DFT results

| compound | space group | system | theory | remark | volume [Å³ per atom] | experimental value |
|---|---|---|---|---|---|---|
| cubic Cu3SrO4 | Pm-3n | - | DFT-PBEsol | - | 11.3 | - |
| MgZnSSe | R3m | +2% biaxial strain in the (10-10) plane | AM05 | - | 23.4 | - |
| Rb2Na2Au2SbP | Pm | - | DFT (r2SCAN) | - | 29.0 | - |
| tetragonal SnPbGa2Rb2 | P4mm | - | DFT (r2SCAN) | - | 33.4 | - |
| rhombohedral Bi3SbTe6 | R3m | - | GFN1-xTB (tight binding) | - | 30.2 | - |
| trigonal Pt2TiS2Se4 | P3m1 | - | GFN1-xTB (tight binding) | doubtful: it relaxed to a cell whose proportions differ from the given one's by over 8% | 17.9 | - |
| monoclinic beryllium diphosphide (BeP2) | P21/c | P = 2.5 GPa | DFT (r2SCAN) | - | 15.8 | - |
| MoO3 | P63 | - | DFT-PBEsol | - | 12.1 | MoO3 (Pnma): volume = 12.69 Å³/atom (diffraction) |